DFT results

With r2SCAN meta-GGA, we obtain for rhombohedral Ga4Al3P4As3 (R3m, rhombohedral) a lattice constant a of 3.924 Å, a lattice constant c of 67.31 Å, a density of 3.932 g/cm³ and a mean distance to the nearest neighbour of 2.388 Å. With GGA-PBEsol, we obtain for In4AlNSb4 (R3m) a formation energy of 0.20 eV/atom. With PBEsol+DMFT, we obtain for La2Pd3CuGa4 (P-4m2) (-2.4% uniaxial strain along [100]) a largest lasting moment of a d shell in the paramagnet of 0.019 μB, a largest instantaneous moment of a d shell of 0.755 μB and a mass enhancement of the quasiparticles of 1.005. With LAK, we obtain for tetragonal MgPd5Sn (P4/mmm, tetragonal) a formation energy of -0.41 eV/atom. Calculations on trigonal Hf3Br2Cl4 (P3m1, trigonal) with TASK yield a theoretical smallest direct gap of 2.005 eV. Calculations on FePd5 (P4/mmm) with r2SCAN meta-GGA yield a volume of 14.5 Å³/atom. With r2SCAN meta-GGA, we obtain for tetragonal Pb2Mg2SSe3 (P4mm, tetragonal) (+3% biaxial strain in (110), no Poisson relaxation) an electron effective mass of 0.40 m_e. Calculations on TiVN2 (R-3m) (-0.75% biaxial strain in the (0001) plane) with GGA-PBEsol yield a density of states within about 0.2 eV of the Fermi level of 0.568 states/eV per atom, an energy relative to the unstrained cell of 1.885 meV/atom and a mean in-plane stress, positive in tension of -4.264 GPa. With DFT-LDA, we obtain for 15R-ZnS ((0001)-plane biaxial strain: +1.5%) a hole mass (harmonic mean over directions) of 0.392 m_e, an energy relative to the unstrained cell of 4.275 meV/atom and a mean in-plane stress, positive in tension of 2.369 GPa. In experiments on unstrained ZnS (phase not stated), the hole mass is 0.59 m_e. With GW (G0W0@PBEsol), we obtain for hexagonal LaF3 (P63/mmc, hexagonal) (uniaxial strain ∥ [0001]: +1%) a theoretical band gap of 10.68 eV. When unstrained LaF3 (P-3c1) is measured, the band gap is 10.0 eV (approximate). Calculations on monoclinic C13H10N4S5 (C2, monoclinic) (pressurized to 2 GPa) with rVV10 yield a lowest optical phonon at the zone centre (negative if imaginary) of -34.17 cm⁻¹. Calculations on HfMoSe3Te (Pm) with HSE03 yield a theoretical band gap of 0.00 eV. With GGA-PBEsol, we obtain for triclinic PbTaNbO6 (P-1, triclinic) (P-1 chemical order, 33% hetero-pairs) (remark: doubtful: it relaxed to a cell whose proportions differ from the given one's by over 8%) a volume of 14.7 Å³/atom. With GGA-PBEsol, we obtain for LiGaC4N4 (P-43m) a lowest optical phonon at the zone centre (negative if imaginary) of 55.36 cm⁻¹, a mean electronic relative permittivity of 2.052, a long-wavelength refractive index (mean over directions) of 1.433 and a birefringence (extraordinary less ordinary index) of 0.000. Calculations on Ni4Cu5Sn3 (P3m1) with GGA-PBEsol yield a volume of 13.1 Å³/atom. With r²SCAN+rVV10, we obtain for trigonal MoVGaC (P-3m1, trigonal) a formation energy of -0.39 eV/atom. Calculations on rhombohedral Na3InCl6 (R3, rhombohedral) (pressurized to 2 GPa) with DD-r²SCANH yield a theoretical smallest direct gap of 7.358 eV. Calculations on C2H6Cl5SeTa (Cmc21) (at 2 GPa) with SevenNet-0+D3(BJ) (machine-learned potential) yield a volume of 15.2 Å³/atom. With r2SCAN meta-GGA, we obtain for NaScPb2O6 (R3) (remark: doubtful) a hole mass (harmonic mean over directions) of 3.192 m_e. With r2SCAN meta-GGA, we obtain for MgScHf (I4mm) a volume of 22.9 Å³/atom. With BEEF-vdW, we obtain for cubic NSe2 (Im-3, cubic) a volume of 27.7 Å³/atom. With HSE06 hybrid DFT, we obtain for tetragonal CaCdO2 (P4/nmm, tetragonal) a theoretical band gap of 2.48 eV. Experiment gives Cd0.5Ca0.5O (alloy, Fm-3m) an optical gap of 2.83 eV. With TM, we obtain for La8Ga6AlTl (Fmm2) a density of states within about 0.4 eV of the Fermi level of 1.111 states/eV per atom. Calculations on monoclinic W2N3Br3 (Pm, monoclinic) with rVV10 yield a formation energy of -0.33 eV/atom. Calculations on orthorhombic SnO (Pmn21, orthorhombic) (sheared by +6.75% between the [100] and [001] axes) with HSE06+D3(BJ) yield a theoretical smallest direct gap of 2.761 eV. Experimentally, unstrained SnO (P4/nmm) has a smallest direct gap of 2.5 eV. Calculations on CaTi2O4 (Cmcm) (+1% biaxial strain in the (001) plane) with PET-MAD-S 1.6 (machine-learned potential) yield a volume of 10.8 Å³/atom. As measured, unstrained CaTi2O4 (Cmcm) has a volume of 10.87 Å³/atom (diffraction). With r2SCAN meta-GGA, we obtain for rhombohedral Co5Pd3 (R3m, rhombohedral) a lattice constant a of 2.628 Å, a lattice constant c of 50.55 Å, a density of 10.12 g/cm³, a mean distance to the nearest neighbour of 2.536 Å, a shortest distance from Co to its first shell of neighbours of 2.448 Å and a longest distance from Co to its first shell of neighbours of 2.653 Å. Calculations on rhombohedral La6TaO12 (R-3, rhombohedral) with GGA-PBEsol yield a density of 6.724 g/cm³, a mean distance to the nearest neighbour of 2.214 Å, a lattice constant a of 10.24 Å, a lattice constant c of 9.838 Å and a mean distance from the La site to its 7 nearest neighbours of 2.462 Å. With r2SCAN meta-GGA, we obtain for rhombohedral Cu4Sn (R-3m, rhombohedral) an elastic constant C33 of 157.8 GPa, an elastic constant C44 of 35.86 GPa, a Poisson's ratio (Hill average) of 0.400, a longitudinal speed of sound in a polycrystal of 4.019 km/s, a transverse speed of sound in a polycrystal of 1.639 km/s and an elastic Debye temperature of 226.3 K. With r2SCAN meta-GGA, we obtain for orthorhombic LaLuTa2N4O2 (Fmm2, orthorhombic) a formation energy of -2.16 eV/atom. With r2SCAN meta-GGA, we obtain for rhombohedral ZnV2O4 (R3m, rhombohedral) (magnetic ordering: ferromagnetic) a theoretical band gap of 0.00 eV. Calculations on rhombohedral Bi2O3 (R3m, rhombohedral) with HSE06+D3 yield a volume of 18.9 Å³/atom. Experimentally, Bi2O3 (P-421c) has a volume of 16.91 Å³/atom (diffraction).